First-principles data

| Crystal | Symmetry | Case | Method | Remark | Result | experiment |
|---|---|---|---|---|---|---|
| tetragonal NiAgCu2 | #119 | (100) surface plane, slab thickness = 7.4 Å | DFT-r2SCAN | - | E_vac − E_F 4.57 eV | - |
| orthorhombic MgZr2TiBi2 | #71 | (100) surface plane, slab thickness = 6.3 Å | DFT-PBEsol | - | N(E) within ~0.2 eV of E_F 0.997 states/eV per atom | - |
| rhombohedral potassium bismuth disulfide | #166 | (11-20) surface plane, slab thickness = 8.3 Å | WC | - | calculated minimum vertical band gap 1.993 eV | bulk KBiS2 (alloy, Fm-3m): band gap 1.23 eV (diffuse reflectance) |
| orthorhombic TiMoWReS8 | #25 | - | PBE+D3(BJ) | - | average nearest-neighbor distance around W (CN = 6) 2.415 Å | - |
| orthorhombic titanium orthosilicate | #65 | neutral vacant titanium site, 24-atom supercell | mBJ | doubtful | net magnetic moment of the simulation cell (spin only) 4 μ_B | - |
| orthorhombic CdInAlO4 | #74 | nitrogen replacing oxygen (next to 1 Al, 1 Cd and 2 In), sublattice concentration 1/16 | HSE03 | doubtful | calculated width of the largest electronic gap close to E_F 0.974 eV | - |
| NaCl-type potassium hydride | - | - | PBEsol+D3 | - | atomic volume 21.6 Å3/atom | volume 23.15 Å³/atom (diffraction) |
| hexagonal TiCoSi | #189 | germanium replacing silicon (next to 6 Co and 3 Ti), 16.7% Ge substitution | PBE+rVV10L | - | N(E) within ~0.4 eV of E_F 0.741 states/eV per atom | - |